Computed values

[r2SCAN with independent particles and r2SCAN's gap, at 589 nm] ScF3 (Pm-3m), on the r2SCAN structure: refractive index = 1.48, birefringence = 0.000; vs experiment: refractive index 1.401 (at 589 nm)
[HSE06 hybrid DFT] orthorhombic Ca₂Ge: energy of formation = -0.65 eV/atom
[rev-vdW-DF2] SiI4 (Pa-3): volume = 41.2 Å³/atom; vs experiment: volume 42.98 Å³/atom (diffraction)
[r2SCAN-L] Ni₂P (No. 189): lattice constant a = 5.862 Å, lattice constant c = 3.374 Å; vs experiment: a = 5.864, c = 3.385 Å (Fe2P type, 915 degrees noted beside entry)
[rVV10] rock-salt EuO: longitudinal speed of sound = 4.73 km/s, transverse speed of sound = 2.75 km/s, Debye temperature = 357 K; vs experiment: Debye temperature 350 K
[DFT (PBE)] Sb₅O₇I (No. 14): volume = 21.3 Å³/atom; vs experiment: volume 19.20 Å³/atom (diffraction)
[HSE06+D3] AlSb (F-43m): isotropic shear modulus = 33.7 GPa, isotropic Young's modulus = 85.5 GPa, isotropic Poisson's ratio = 0.270, elastic constant C11 = 92.5 GPa, elastic constant C12 = 46.6 GPa, elastic constant C13 = 46.6 GPa; vs experiment: shear modulus 31.9 GPa, Young's modulus 79.4 GPa (zincblende, isotropic polycrystal average), Poisson's ratio 0.33 (zincblende), C11 89.4 GPa (300 K), C12 44.27 GPa (single crystal, 300 K)
[DFT (PBEsol)] perite PbBiO₂Cl: volume = 19.2 Å³/atom; vs experiment: volume 19.49 Å³/atom (diffraction)
[vdW-DF-cx] BaSn2S5 (Pccn): lattice constant a = 6.673 Å, lattice constant b = 10.643 Å, lattice constant c = 11.189 Å; vs experiment: a = 6.674, b = 10.607, c = 11.394 Å (293 K, diffraction, on the paper's own axes)
[revPBE+D3] β-Bi₂Mo₂O₉ (remark: D3 may have made this false): volume = 14.9 Å³/atom; vs experiment: volume 14.81 Å³/atom (diffraction)
[BEEF-vdW] wittichenite BiCu₃S₃: energy of formation = -0.23 eV/atom; vs experiment: formation enthalpy -209.9 kJ/mol (298 K, EMF)
[r2SCAN meta-GGA] BaCrO4 (Pnma): bulk modulus = 55 GPa; vs experiment: bulk modulus 53 GPa (high-pressure X-ray diffraction in methanol-ethanol)
[HSEsol] monoclinic Ga₂Se₃: energy of formation = -0.70 eV/atom; vs experiment: Ga2Se3 (cubic, F-43m): formation enthalpy -0.8474 eV/atom (298 K)
[r2SCANh] LiInS₂ (No. 33), r2SCAN-optimized structure: calculated band gap = 3.36 eV; vs experiment: band gap 3.72 eV (orthorhombic wurtzite-type (beta-NaFeO2 type), single crystal, 80 K, optical absorption edge)
[RPBE] Na₂In₂GeSe₆ (No. 9): lattice constant a = 13.093 Å, lattice constant b = 8.611 Å, lattice constant c = 13.367 Å, cell angle β = 108.04 degrees
[r2SCAN+D4] Gd₅Si₃ (No. 193): spin moment of Gd = 7.32 μB
[BEEF-vdW] Sr(NO₃)₂ (No. 205): energy of formation = -1.09 eV/atom; vs experiment: formation enthalpy -967 kJ/mol, or -1.11 eV/atom
[DFT-LDA] Ti2Ag (I4/mmm): energy of formation = -0.08 eV/atom; vs experiment: formation enthalpy -6.901 kJ/mol (powder, direct synthesis calorimetry)
[MS2] zinc-blende GaN: TO phonon at Γ = 550 cm⁻¹; vs experiment: zone-centre TO phonon 552 cm⁻¹ (zincblende)
[vdW-DF2] zinc-blende InSb: volume = 40.0 Å³/atom; vs experiment: volume 33.85 Å³/atom (diffraction)
[HSE06 hybrid DFT] Ba2BiInSe5 (Cmc21): lattice constant a = 4.325 Å, lattice constant b = 19.306 Å, lattice constant c = 13.345 Å; vs experiment: a = 4.328, b = 19.117, c = 13.181 Å (293 K, diffraction, on the paper's own axes)
[vdW-DF3-opt2] rock-salt TaC (Fm-3m): isotropic shear modulus = 225 GPa, isotropic Young's modulus = 552 GPa, isotropic Poisson's ratio = 0.227, elastic constant C11 = 759 GPa, elastic constant C12 = 125 GPa, elastic constant C13 = 125 GPa; vs experiment: shear modulus 220 GPa (B1, 300 K), Young's modulus 550 GPa, Poisson's ratio 0.24 (face centered cubic), C11 550 GPa (B1, single crystal, neutron data), C12 150 GPa (B1, single crystal, neutron data)
[OFR2] Ti2Ga (P63/mmc): spin moment of Ti = 0.00 μB
[PBE+D3] rock-salt VN (Fm-3m): energy of formation = -1.08 eV/atom; vs experiment: formation enthalpy -218 kJ/mol (face centred cubic)
[r2SCAN0] chalcopyrite CdGeAs₂: volume = 24.8 Å³/atom
[optB88-vdW] Na₂CdSnS₄ (No. 5): volume = 26.8 Å³/atom
[HSEsol] Ba6SbB3S12 (P21/c): lattice constant a = 12.807 Å, lattice constant b = 20.922 Å, lattice constant c = 8.343 Å, cell angle β = 101.73 degrees
[rev-vdW-DF2] Ti₅Si₃ (No. 193): spin moment of Ti = 0.00 μB
[r2SCAN0] ZrSe3 (P21/m): energy of formation = -1.33 eV/atom
[revPBE] wurtzite BeO (No. 186): calculated least direct gap = 7.32 eV; vs experiment: band gap 10.6 eV
[r2SCAN meta-GGA] FeGe₂ (No. 140): energy of formation = 0.10 eV/atom
[r2SCAN+D3] YbIn₃ (No. 221): longitudinal speed of sound = 3.41 km/s, transverse speed of sound = 2.01 km/s, Debye temperature = 230 K